First-principles data

orthorhombic Ag5 Cl2 P1 S4 (#38), Br-on-S substitution (4-fold site), 1 in 12 by PBEsol => unit cell dimension a 7.436 angstrom, unit-cell edge length b 11.08 angstrom, c-axis length 6.078 angstrom, mean distance between the dopant and the closest atom 2.677 angstrom, change in average atomic volume 1.719 %
monoclinic Cd1 Mn1 Te2 (#8) by PBEsol => highest spin magnetic moment among all atomic sites 4.101 Bohr magnetons
orthorhombic B1 C2 N1 (#17), P-on-N substitution, under -0.8% of biaxial strain in the (010) plane, 1 in 8 by PBEsol => substitutional energy 4.14 eV
tetragonal Ge5 Na1 (#113), In-on-Ge substitution (7-fold site), 10% In by LAK (remark: doubtful) => density of states N(E) averaged over approximately E<sub>F</sub> ± 0.4 eV 0.212 states/eV per atom
Pb5S4Te (C2/m), (010) surface, 4.3 Å film by r²SCAN => CBM depth below vacuum 3.07 eV
tetragonal Cd2 S1 Se2 Zn1 (#119), (100) facet, 10.5 Å film by Stillinger-Weber (force field) => γ<sub>surf</sub> 0.87 J/m2
orthorhombic Hf1 Si2 Ti1 (#31), (010) facet, 13.3 Å film by PBEsol => density of states N(E) averaged over approximately E<sub>F</sub> ± 0.2 eV 0.509 states/eV per atom
monoclinic Mn1 O6 Se2 (#14) by HSE06 => calculated width of the largest electronic gap close to E<sub>F</sub> 2.932 eV, calculated occupied-unoccupied gap 2.932 eV, highest spin magnetic moment among all atomic sites 2.957 Bohr magnetons
galena (PbS), (001) facet, 12.1 Å film by HSE06@PBE => calculated electronic band gap 1.82 eV; vs observed: bulk PbS (galena, Fm-3m): band gap 0.4 eV
monoclinic Al2 Ga2 Ge1 O8 (#12), (001) facet, 15.2 Å film by WC => CBM depth below vacuum 5.40 eV
MoSSe (P63mc), sheet, 2 layers by PBE+D3(BJ) (remark: doubtful) => VBM depth below vacuum 4.46 eV
monoclinic Al2 As1 Sb1 (#8) by PBE => hole eff. mass (directional harmonic avg.) 0.189 m0, G<sub>Hill</sub> 33.52 GPa, VRH Young's modulus 84.14 GPa
triclinic Ga1 In3 P4 (#1), Ti-on-In substitution (site 3 of 3), 1 in 12 by HSE06 (remark: doubtful) => calculated width of the largest electronic gap close to E<sub>F</sub> 1.244 eV; vs observed: In0.75Ga0.25P (P63mc): band gap 1.6 eV (nanostructure, 10 K, photoluminescence assigned to band-to-band emission)
monoclinic Lu1 Nb1 O4 (#13), (001) facet, 5.2 Å film by PBEsol => ⟨d<sub>NN</sub>⟩ 1.914 angstrom, z<sub>max</sub> − z<sub>min</sub> of the slab's atomic positions 4.496 angstrom, separation of the closest pair of atoms 1.836 angstrom
tetragonal O6 Pb2 Sn1 Ti1 (#99) by revPBE => calculated width of the largest electronic gap close to E<sub>F</sub> 1.751 eV, calculated occupied-unoccupied gap 1.751 eV
LiAuI4 (P21/c), sheet, 1 layer by HSE06@PBE => calculated minimum direct band gap 1.606 eV